With SCAN, we obtain for bcc Sb a V/N of 26.3 A^3/atom. Experimentally, Sb (R-3m) has a volume of 30.20 Å³/atom (diffraction).

With DFT-r2SCAN, we obtain for Ta₄CoNi (Cccm, #66) a V/N of 15.4 A^3/atom.

With r2SCAN+D3(BJ), we obtain for HfZrMoSe6 (R3) a V/N of 23.9 A^3/atom.

With DFT-PBEsol, we obtain for CsAgBr₂I (I4/mmm, #139) a V/N of 32.8 A^3/atom.